First-principles data

Formula & Space group & System & Functional & Remark & Volume [Å³/atom] & experiment \\
\hline
YScN₂ & #123 & uniaxially strained by +0.8% along [110] & optB86b-vdW & - & 13.1 & - \\
ordered Zr₀.₅Ti₀.₅Si₂ & #38 & under 4 GPa & CHGNet 0.3.0 (machine-learned potential) & - & 15.1 & - \\
GeTeO₄ & #65 & - & PET-MAD-S 1.6+D3(BJ) (machine-learned potential) & - & 11.8 & - \\
PbZr₃C₂Ge₂ & #35 & - & DFT (r2SCAN) & - & 22.3 & - \\
HfWN₂ & #187 & - & PET-OMAD-S (machine-learned potential) & - & 10.6 & - \\
Ni₂Ag₃ & #164 & - & PET-OMat-S (machine-learned potential) & - & 16.4 & - \\
Cu₄SnIn & #216 & under 8 GPa & PET-MAD-S 1.6 (machine-learned potential) & - & 13.9 & - \\
HfF2Br2 & Cmmm & - & PBE+D3(BJ) & - & 28.2 & - \\
Ta3VSe10 & Cm & +1% biaxial strain in the (001) plane & MACE-MPA-0 (machine-learned potential) & doubtful: it relaxed to a cell whose proportions differ from the given one's by over 8% & 30.8 & - \\
ZnSiO₃ & #72 & Ibam starting geometry & DFT (LDA) & - & 13.6 & ZnSiO3 (C2/c): volume 11.05 Å³/atom (diffraction) \\
Mn₂PtGa & #47 & uniaxially strained by +2% along [010] & MACE-MPA-0 (machine-learned potential) & - & 14.4 & - \\
W₄Ta₃ & #12 & - & EAM (force field) & - & 16.6 & - \\